Computed values

When Ge substituting for As (next to 4 Ga) in Ga2AlNAs2 in Imm2 (1 in 10) is calculated with GGA-PBE, the substitutional energy is 1.05 eV.
We ran GGA-PBE on a neutral Co-on-Pd antisite defect (CoPd) in L12 CoPd3 (32-atom cell, Co-rich) and found that its defect formation enthalpy ΔHf is 0.13 eV.
When a neutral W monovacancy (VW) in Si6Ti2W in C222 (36-atom cell) is calculated with GGA-PBEsol, the density of states N(E) averaged over approximately EF ± 0.4 eV is 0.344 states/eV per atom.
When an ultrathin sheet of ordered GeS1.5Se0.5 is calculated with DFT-LDA, the theoretical energy separation between the highest filled and lowest empty states is 0.125 eV.
We ran GGA-PBEsol on the (110) surface of RuIrCo3 in I4mm (3.7 Å film) and found that its magnetic moment is 1.06 μB per atom.
We ran MS2 on AlCTa2 in R-3m (remark: doubtful: it includes the strain energy of another functional's geometry) and found that its heat of formation is -0.41 eV/atom.
We ran GGA-PBEsol on Zr replacing Ti (ZrTi) (site 2 of 2) in ordered Hf0.25Ti0.75N in Cmmm (under +1% of biaxial strain in the (001) plane ({110} on the underlying cubic axes), 8.33% Zr) and found that its density of states N(E) averaged over approximately EF ± 0.4 eV is 0.402 states/eV per atom.
When ordered HfSn0.5Si0.5O4 in I-4m2 is calculated with SCAN, the directionally averaged hole effective mass (harmonic mean) is 3.663 m₀.
We ran GGA-PBEsol on the (111) surface of NbCd3 in Pm-3m (9.8 Å film) and found that its workfunction is 4.17 eV.
We ran GGA-PBEsol on the (001) rock-salt NSc surface (11.3 Å film) and found that its workfunction is 3.32 eV.
When the (100) HfIrSi2 surface in Pmn21 (4.0 Å film) is calculated with GGA-PBE, the workfunction is 4.51 eV.
When a neutral Se monovacancy (VSe) in ordered AgAl0.5Ga0.5Se2 in I-4 (40-atom cell) is calculated with GGA-PBE, the mean radial shift ⟨Δr⟩ of the defect's first neighbours (negative if inward) is 0.059 angstrom and the maximum host-atom displacement Δr_max is 0.819 angstrom.
When quartz (O2Si) in P3221 is calculated with GGA-PBEsol, the heat of formation is -2.85 eV/atom. In the lab, O2Si (P3221) shows a formation enthalpy of -910.94 kJ/mol (alpha, 298 K).
When ScAlN2 in P3m1 is calculated with MACE-MPA-0 (machine-learned potential), the heat of formation is -1.50 eV/atom.
We ran GGA-PBE on the (110) B2 CoFe surface in Pm-3m (9.9 Å film) and found that its density of states N(E) averaged over approximately EF ± 0.2 eV is 0.588 states/eV per atom, its spin polarisation near the Fermi level is -51.46 % and its highest spin moment of any atom is 2.922 Bohr magnetons.
We ran GGA-PBE on a neutral Ti-on-Pb antisite defect (TiPb) in ordered PbZr0.5Ti0.5O3 in P4mm (30-atom cell, from the pure elements) and found that its defect formation enthalpy ΔHf is -1.16 eV.
We ran PW91 on the (010) ordered Mg0.25Zn0.75O surface in Amm2 (4.0 Å film) and found that its workfunction is 5.65 eV.
When C replacing N (CN) (site 1 of 2) in β-Ge3N4 (1 in 16) is calculated with PBE+D3(BJ) (remark: doubtful: it includes the strain energy of another functional's geometry), the substitutional energy is 2.58 eV.
When CdO in Fm-3m is calculated with DFT-LDA, the volume is 12.7 Å^3/atom. In the lab, it shows a volume of 12.94 Å³/atom (diffraction).
When the (11-20) CGeSi2 surface in R3m (10.0 Å film) is calculated with MACE-MPA-0 (machine-learned potential), the E_surf is 0.62 J m⁻².
When Sn replacing Sb (SnSb) in ordered GaSb0.75P0.25 in P-43m (8.33% Sn) is calculated with GGA-PBEsol (remark: doubtful), the density of states N(E) averaged over approximately EF ± 0.4 eV is 0.132 states/eV per atom.
When an ultrathin sheet of 1T-HfSe2 in P-3m1 (4 layers) is calculated with PBE+D3(BJ), the cleavage energy Ecl is 0.48 J m⁻².
We ran vdW-DF-C09 on O replacing N (ON) (next to 3 Al and 1 In) in ordered In0.5Al0.5N in P3m1 (1 in 18) (remark: doubtful: it includes the strain energy of another functional's geometry) and found that its substitutional energy is -1.31 eV.
When a neutral C monovacancy (VC) in CGe3 in P3m1 (36-atom cell, Ge-rich) is calculated with PET-OMat-S (machine-learned potential), the defect formation enthalpy ΔHf is -0.36 eV.